First-principles data

1. ordered Mg0.75Zn0.25Te [P-43m, no. 215]: the study of doping limits (r2SCAN+rVV10, against HSE06's band edges) n-type doping limit below the conduction-band bottom 0.28 eV
2. MgP2N4 [I-4, no. 82]: r2SCAN+rVV10 bulk modulus 158 GPa
3. Sr11C2N10 [P4_2/mnm, no. 136]: HSE06 calculated least direct gap 1.40 eV, calculated band gap with spin-orbit coupling 1.40 eV, density 4.10 g/cm³, energy above competing phases 7 meV/atom
4. KBaVO4 [Pnma]: r2SCAN+rVV10 density 4.15 g/cm³, energy above competing phases -28 meV/atom, cohesive energy 5.69 eV/atom
5. ZrGd2N3 [P-3m1, no. 164]: r²SCAN density 8.83 g/cm³, energy above competing phases 9 meV/atom, cohesive energy 6.54 eV/atom, states at Fermi level 0.18 per eV per atom
6. Cd4Te3Se [I-42m]: r2SCAN+rVV10 binding energy of a hydrogen-like donor 11.8 meV, orbital radius of a hydrogen-like donor 58.6 Å, static permittivity that screens a point charge 10.4
7. Ti3Se3S [P6_3/m, no. 176]: r²SCAN magnetic moment 0.0 μB per atom
8. RhAsSe [P2_13, no. 198]: DD-r2SCANH with spin-orbit coupling excess of the least direct gap over the band gap by DD-r2SCANH 0.44 eV
9. ordered BaZr0.75Ti0.25O3 [I4mm, no. 107]: r²SCAN magnetic moment 0.0 μB per atom
10. LaNiSb2 [P4/nmm]: r²SCAN mean energy of a set of vacancies 0.86 eV
11. NaCl-type ScAs: r2SCAN+rVV10 surface energy of the lowest termination of the easiest face 0.92 J/m², work function of the lowest termination of the easiest face 4.36 eV
12. WC-type MoN [P-6m2]: r²SCAN shear modulus 182 GPa, Young's modulus 468 GPa; vs measured: MoN (P63mc): shear modulus 190 GPa (ultrasonic sound velocities)
13. ordered In0.5Ga1.5O3 [Cm, no. 8], (10-1) face: r²SCAN (remark: may be polar) surface energy 0.9 J/m²
14. TlKCO3 [C2/c, no. 15]: r2SCAN+rVV10 density 5.32 g/cm³, energy above competing phases 8 meV/atom, cohesive energy 4.83 eV/atom
15. Ga2BaGeS6 [P1, no. 1]: r²SCAN density 3.80 g/cm³, energy above competing phases -9 meV/atom, cohesive energy 4.03 eV/atom; vs measured: Ga2BaGeS6 (trigonal, R3): density 3.89 g/cm³ (calculated from lattice parameters, X-ray)
16. chalcopyrite MgSiP2 [I-42d]: DD-RSH-CAM calculated excess of the least direct gap over the band gap by DD-RSH-CAM 0.00 eV
17. Pd13Te2 [P-1, no. 2]: r²SCAN volume 16 Å³ per atom
18. Cu2ScLaSi2 [P-3m1, no. 164]: r²SCAN magnetic moment 0.0 μB per atom
19. WTi7Pb8O24 [Pm-3m, no. 221]: HSE06 volume 12 Å³ per atom
20. FeBi8Sb3S16Br4 [P-1, no. 2]: HSE06 calculated band gap 0.8 eV
21. Mg2BaO3 [P-3m1, no. 164]: r²SCAN density 5.09 g/cm³, energy above competing phases 331 meV/atom, cohesive energy 4.90 eV/atom
22. Zr2HfO [C2/c, no. 15], pH: 7: a Pourbaix diagram (r2SCAN, with tabulated energies of ions and oxides) driving force to decompose in water at pH 7 and 1.23 V 6.75 eV per atom, share of its atoms other than O and H that dissolve or leave as gas at pH 7 and 1.23 V 0.00 %, volume of the solids with oxygen that it turns into at pH 7 and 1.23 V, over its own 1.5
23. Hg2MgTe3 [Cc, no. 9], F interstitial: the study of a defect in HSE06 (with r2SCAN+rVV10's lattice and size correction) defect's donor level by HSE06, below the conduction-band bottom 0.95 eV, defect's acceptor level by HSE06, above the valence-band top 0.11 eV, defect's deepest level by HSE06, from the nearer band edge 0.11 eV
24. CsN2O6 [C2/c, no. 15], (20-1) face: r²SCAN work function 6.9 eV